Nb₂S₉Ti (P2₁/m) by r2SCAN+rVV10 -> energy barrier for interlayer sliding 2.21 meV/Å², interlayer sliding barrier (at the harder gap if there are two) 2.21 meV/Å²
CsHf₂N₅Sc₂ (R3̄m) by r2SCAN meta-GGA -> calculated band gap 1.12 eV
As₄Ga₃In (P4̄3m) by r2SCAN meta-GGA -> calculated band gap 0.56 eV; vs lab value: In0.25Ga0.75As (alloy, F-43m): band gap 1.18 eV (film, strained on GaAs, optical measurement)
KNb₂O₄ (Pmma), NM calculation by r2SCAN meta-GGA -> calculated band gap 0.00 eV
GeSi₅W₄ (Pmma) by r2SCAN meta-GGA -> shear modulus of elasticity 191 GPa, Young's modulus 451 GPa
Cs₃I₉Y₂ (R3̄c) by r2SCAN meta-GGA -> calculated density 4.29 g/cc, energy relative to competing phases -1 meV per atom, cohesion energy 3.28 eV/atom
Al₁₃Hf₂NaSiTa₂ (P4/nmm) by r2SCAN meta-GGA -> Wulff-averaged surface energy 0.60 J m-2, fraction of the Wulff shape covered by the predominant {hkl} family 75 %, flatness of the minimum-surface-energy crystal shape 5.68, elongation of the Wulff shape 1, sphericity Ψ of the equilibrium particle shape 0.58, formation energy of a 5-nanometer particle -0.219 eV/atom
(0 1 0)-oriented B₃₇N₃₅ surface (Cm) by r2SCAN meta-GGA -> surface energy γ 5.41 J m-2
S₂Sc₂Te (Fddd) by r2SCAN meta-GGA -> net magnetic moment μ 0.00 μ_B/atom
(0001)-oriented Ag₂Ni₃Pt₂ surface (R3̄m), slab: large by RPBE -> oxygen adsorption energy calculated with the RPBE functional 2.46 eV, OOH adsorption energy (RPBE) 4.40 eV, RPBE-calculated ΔE_ads(O) − ΔE_ads(OOH) -1.94 eV
MgZn3O4 (P-43m) by HSE06 hybrid DFT -> calculated band gap 3.06 eV; vs lab value: MgZn3O4 (alloy, P63mc): band gap 3.83 eV (film, optical absorption)
Sn3SiO4(PO4)2 (P212121) by r2SCAN meta-GGA -> energy of the self-trapped electron level below the conduction band edge 3.53 eV, self-trapping energy EST for electrons 1.35 eV, depth of the self-trapped electron level on Sn 3.53 eV
AlCaGeLaN₄ (P2₁) by HSE06 hybrid DFT -> calculated smallest valence-to-conduction band separation at the same k-point 4.13 eV, calculated band gap with SOC 3.88 eV, calculated density 5.14 g/cc, energy relative to competing phases 88 meV per atom
PtRu₂ (R3̄m) by r2SCAN meta-GGA -> V/N 14.1 A^3/atom
F₇LaTi (P2₁) by r2SCAN meta-GGA -> calculated density 3.75 g/cc, energy relative to competing phases 5 meV per atom, cohesion energy 5.68 eV/atom
GeTi (Pnma) by r2SCAN meta-GGA -> calculated density 6.27 g/cc, energy relative to competing phases 36 meV per atom, cohesion energy 4.90 eV/atom, density of states at the Fermi level 0.22 per eV per atom; vs lab value: GeTi (orthorhombic, Pmm2): density 5.86 g/cm³